With PBE+D3(BJ), we obtain for VInS2Se2 [P3m1, #156] a volume of 20 Å3/atom. Calculations on BST50 (BaSrTi2O6) [Fm-3m, #225] ((110) in-plane biaxial strain of -2.4%) with CHGNet 0.3.0 (machine-learned potential) yield a volume of 12 Å3/atom. Calculations on Hf2SrBaO6 [Fm-3m, #225] with MACE-MPA-0 (machine-learned potential) yield a minimum optical phonon frequency ω_min at the Γ point (imaginary modes negative) of -117.9 1/cm. Calculations on Ga4PAs2Sb [Pmm2, #25] with MACE-MPA-0 (machine-learned potential) yield an E_f of -0.3 eV/atom. Calculations on LiLaTi2O6 [Pmm2] with LDA yield a volume of 11 Å3/atom. Calculations on BaGa2Si2O8 [P-3] with SevenNet-l3i5 (machine-learned potential) yield a minimum optical phonon frequency ω_min at the Γ point (imaginary modes negative) of 75.04 1/cm. With rev-vdW-DF2, we obtain for W3NbSe8 [Pmm2, #25] (+1.2% uniaxial deformation along [100]) a computed VBM–CBM gap of 0.0 eV. Calculations on tantalum nitride (TaN) [P63mc, #186] with PBE yield an electronic density of states near the Fermi level (within about 0.2 eV) of 0.214 states/eV per atom. In the lab, Pd2Si (P-62m) shows a formation enthalpy of -240 kJ/mol (298 K). With PET-OMat-S (machine-learned potential), we obtain for palladium silicide (Pd2Si) [Fm-3m, #225] an E_f of -0.6 eV/atom. Calculations on SnHfPb2O6 [P4/mmm, #123] with PBEsol yield an E_f of -2.0 eV/atom. Experimentally, Rh3La (R-3m) at ambient pressure has a volume of 18.06 Å³/atom (diffraction). Calculations on Rh3La [R-3m, #166] (external pressure of 12 GPa) with PBEsol yield a volume of 17 Å3/atom. In experiments on unstrained PbS (Fm-3m), the band gap is 0.41 eV (bulk). Calculations on rock-salt lead sulfide (uniaxial [001] strain of +2.4%, laterally clamped) with PBEsol yield a computed VBM–CBM gap of 0.3 eV. With HSE06@PBE, we obtain for a freestanding sheet of Al2Bi2As3Br3 a computed VBM–CBM gap of 1.5 eV. Calculations on TaLaSn2O6 [R-3, #148] with MACE-MPA-0+D3(BJ) (machine-learned potential) yield a volume of 16 Å3/atom. Calculations on NaCl-type cadmium telluride ((001) in-plane biaxial strain of -0.5%) with LDA yield a mean Fermi velocity ⟨vF⟩ of 5.714 10⁵ m/s. With PET-MAD-S 1.6 (machine-learned potential), we obtain for B2 GaIr (remark: without LO-TO splitting) an ω_max(Γ) of 170 1/cm.